Computed values

Compound & Symmetry & System & measured & Theory & Remark & Result \\
\hline
Ti3GeO8 & Cmmm, orthorhombic & - & - & PBE & - & calculated E_gap 1.56 eV \\
Ge2STe & Cm, monoclinic & -2.25% equibiaxial strain in (100), other strain components zero & - & GW (G0W0 from PBE) & doubtful: the step to a band edge, which was taken from another method's bands, may not hold here & calculated E_gap 0.21 eV \\
HgZn5Se2Te4 & P3m1 & - & - & PET-OMat-S (machine-learned potential) & - & B0 44 GPa \\
CrTi6C4Zr & P-6m2 & - & - & PET-OMat-S (machine-learned potential) & - & C44 37.10 GPa; Poisson's ratio from the Hill-averaged bulk and shear moduli 0.367; vL (polycrystal) 6.455 km/s; isotropic aggregate VS 2.955 km/s; elastic Debye temperature θD 421.8 K \\
indium gallium antimonide (In4GaSb5) & R3m, rhombohedral & - & - & LAK & doubtful: it includes the strain energy of another functional's geometry & E_form -0.31 eV atom⁻¹ \\
Al2NP & P3m1, trigonal & - & - & PBEsol & - & arithmetic mean of the Voigt and Reuss shear moduli 56.00 GPa; Hill-averaged Young's modulus 144.8 GPa; C11 186.7 GPa; C12 79.24 GPa; C13 68.48 GPa; C33 251.5 GPa \\
intermetallic NiPt & R-3m, rhombohedral & - & NiPt (P4/mmm): formation enthalpy -19 kJ/mol (298 K, calorimetry) & PBE & - & E_form -0.06 eV atom⁻¹ \\
Cd5S2Se2Te & I4mm, tetragonal & - & - & PBEsol & - & a 3.956 Å; lattice parameter c 28.77 Å; density 6.724 g/cc; ⟨dNN⟩ 2.696 Å \\
tungsten iridium oxide (WIrO6) & P4/mmm, tetragonal & -0.5% (100) biaxial strain & - & LDA & - & calculated E_gap 0.00 eV \\
TiTaWVC2 & Pm, monoclinic & under uniaxial strain of +0.75% in the [100] direction & - & PBE & - & average volume per atom 12.7 A^3/atom \\
PbSiCSn & Cm & at 0.5 GPa & - & r2SCAN & - & average volume per atom 21.2 A^3/atom \\
CsCl-type LiAg & Pm-3m, cubic & - & - & PBEsol & - & DOS within ~0.2 eV of EF 0.293 states/eV per atom; arithmetic mean of the Voigt and Reuss shear moduli 14.93 GPa; Hill-averaged Young's modulus 40.73 GPa; C11 54.28 GPa; C12 47.68 GPa; C44 35.50 GPa \\
Pb2ZrTiO6 (PZT 50/50) & P4mm, tetragonal & - & - & PBE & - & E_form -2.38 eV atom⁻¹ \\
HgZnOSe & P3m1, trigonal & - & - & PBEsol & - & density 7.959 g/cc; ⟨dNN⟩ 2.234 Å; a 3.581 Å; lattice parameter c 6.781 Å; avg. NN distance at the Se site (4 neighbors) 2.598 Å \\
zirconium lead silicide (Zr2PbSi3) & C2/m, monoclinic & - & - & PBE & - & E_form -0.43 eV atom⁻¹ \\
SnPtS4 & P-3m1 & -1% biaxial strain in the (0001) plane & - & PBE+D3(BJ) & - & a 3.578 Å; lattice parameter c 10.81 Å; density 6.123 g/cc; ⟨dNN⟩ 2.476 Å; distance from platinum to the closest atom in its first coordination shell 2.393 Å; largest Pt–ligand distance in the first coordination shell 2.393 Å \\
thallium indium arsenide (TlInAs2) & P4/mmm, tetragonal & - & - & PBEsol & - & average volume per atom 24.2 A^3/atom \\
tantalum niobium carbide (Ta2Nb5C7) & C2/m, monoclinic & ordering with C2/m symmetry, 33% of pairs unlike & - & PBEsol & - & E_form -0.65 eV atom⁻¹ \\
intermetallic Ti12In2TlSn & P-6m2, hexagonal & under uniaxial strain of +2.25% in the [0001] direction & - & PBE & doubtful: it includes the strain energy of another functional's geometry & energy difference ΔE with respect to the unstrained lattice -1.204 meV/atom \\
ZrSnSSe3 & P3m1, trigonal & +2% (0001) biaxial strain & - & PBE+D3(BJ) & - & energy difference ΔE with respect to the unstrained lattice 7.801 meV/atom; mean in-plane normal stress in the tension-positive convention 2.504 GPa \\
TiSn2S3Se3 & P3m1, trigonal & - & - & PET-OMat-S+D3(BJ) (machine-learned potential) & without LO-TO splitting & ω_max(Γ) 335 cm-1 \\
lanthanum bismuth titanium oxide (LaBiTi2O6) & R32, rhombohedral & - & - & PBE & - & DOS within ~0.2 eV of EF 0.447 states/eV per atom \\
YScGa2N4 & R-3m & - & - & LDA & - & average volume per atom 10.8 A^3/atom \\
tantalum niobium carbide (TaNbC2) & P4/mmm, tetragonal & - & - & LDA & doubtful & DOS within ~0.2 eV of EF 0.333 states/eV per atom \\
chromium lead oxide (CrPbO4) & Cmmm, orthorhombic & +0.5% (001) biaxial strain & - & SevenNet-l3i5 (machine-learned potential) & - & energy difference ΔE with respect to the unstrained lattice 0.279 meV/atom; mean in-plane normal stress in the tension-positive convention 0.751 GPa \\
hexagonal lanthanum oxysulfide & P-3m1, trigonal & +1.2% (11-20) biaxial strain & - & optB88-vdW & - & wavenumber of the lowest-lying optical phonon at the Brillouin zone centre (negative if imaginary) 99.83 cm-1 \\
zinc-blende SnGe & - & - & - & LDA & - & total-energy difference E − E_P2/c -79.17 meV/atom \\
AlBN2 & Pmm2 & at 4.5 GPa & - & r2SCAN+rVV10 & - & conduction-band effective mass 0.64 m_e \\
Ge4S3Se5 & C2, monoclinic & +1% (001) biaxial strain & - & LDA & - & average volume per atom 24.6 A^3/atom \\
GaAs (gallium arsenide) & P63mc, hexagonal & same cell size and shape as GaP & unstrained GaAs (cubic -43m, F-43m): refractive index 3.6; unstrained GaAs (zincblende, F-43m): electronic permittivity 10.75 & PBEsol & doubtful & ⟨ε∞⟩ 11.54; long-wavelength refractive index n∞ averaged over polarisation directions 3.398 \\
tantalum tungsten molybdenum carbide (Ta2WMo2C5) & P3m1, trigonal & +2% (0001) biaxial strain & - & vdW-DF-C09 & - & DOS within ~0.2 eV of EF 0.413 states/eV per atom \\
PdO (palladium oxide) & Fm-3m, cubic & - & - & PBE & doubtful: a missing or small moment may come from starting with too little spin, or none & total-energy difference E − E_P42/mmc 465.4 meV/atom \\